DFT results

With BEEF-vdW, we obtain for phosphorus on the selenium site (site 1 of 2) in trigonal WNbS3Se (P3m1) (12.5% P doping) (remark: doubtful: the cells may differ in a second way, such as a distortion that only some of them made, so their differences needn't come from the stated change) a density of states within about 0.4 eV of the Fermi energy of 0.479 states/eV per atom.

With PET-OMat-S (machine-learned potential), we obtain for tetragonal NiAlRh2Mo4 (P4/mmm) a volume per atom of 14.5 Å^3/atom.

With SG4, we obtain for the (11-20) surface of InGa4As3Sb2 (R3m) (4.2 Å film) an EA of 3.64 eV.

Calculations on a neutral vacant nickel site (next to 3 Al, 2 Ge and 8 Ni) in orthorhombic AlNi4Ge (Pmc21) (simulation box of 24 atoms) with HISS yield a density of states within about 0.4 eV of the Fermi energy of 0.276 states/eV per atom.

With DFT (LDA), we obtain for Ga substituting for Au (4-fold site) in Ba2PdAu3Zn4 (P-4m2) (1 in 12) (remark: doubtful: it includes the strain energy of another functional's geometry) a ΔE_sub of 0.34 eV.

With DFT (PBEsol), we obtain for a (100)-oriented surface of tetragonal Ga5Hf2 (P4/mbm) (14.0-Å-thick slab) an average nearest-neighbour interatomic distance of 2.721 angstrom, a geometric slab thickness excluding atomic radii of 12.89 angstrom and a separation of the closest pair of atoms of 2.452 angstrom.

With hybrid DFT (HSE06), we obtain for a neutral Pd-on-Bi antisite in TaPd6Bi (P4/mmm) (32-atom cell) a density of states within about 0.4 eV of the Fermi energy of 0.343 states/eV per atom.

As measured, Ba2ZnBi2 (Ibam) has a volume of 36.96 Å³/atom (200 K, diffraction). With MACE-MPA-0 (machine-learned potential), we obtain for Ba2ZnBi2 (Cmc21) a volume per atom of 39.6 Å^3/atom.